First-principles data

crystal, space group, functional, result, experimental value
SrInSn2, P4/mmm, DFT-r2SCAN, magnetic moment per atom 0.00 μ_B/atom, -
BaSrCu4O4, I-4m2, "r2SCAN, averaged at 300 K", direction-averaged hole mass 5.21 mₑ, -
tetragonal BiSiO2N, P4mm, DFT-r2SCAN, magnetic moment per atom 0.00 μ_B/atom, -
monoclinic silver lead oxide (Ag2PbO2), C2/c, DFT-r2SCAN, cell volume per atom 17.7 Å³/atom, volume 17.30 Å³/atom (diffraction)
tetragonal calcium ruthenium arsenide (CaRu2As2), I4/mmm, DFT-PBEsol, cell volume per atom 17.7 Å³/atom, -
tetragonal magnesium zinc oxide (Mg3Zn2O5), I4/mmm, "r2SCAN, averaged at 300 K", direction-averaged hole mass 0.91 mₑ, -
MgIn2, Pnma, DFT-r2SCAN, D_calc 5.90 g/cm³; atomization energy per atom 2.25 eV/atom; electronic density of states at the Fermi level N(E_F) 0.373 per eV per atom, -
cubic LiTaRu2 intermetallic, Fm-3m, DFT-PBEsol, ω_log 15.0 meV; λ_L (clean limit) 47 nm; coherence length ξ of the defect-free superconductor 275 nm; relative spread of the superconducting gap Δ_k across the Fermi surface 57 %; λ_ep⟨(ħω)²⟩ 171 meV², -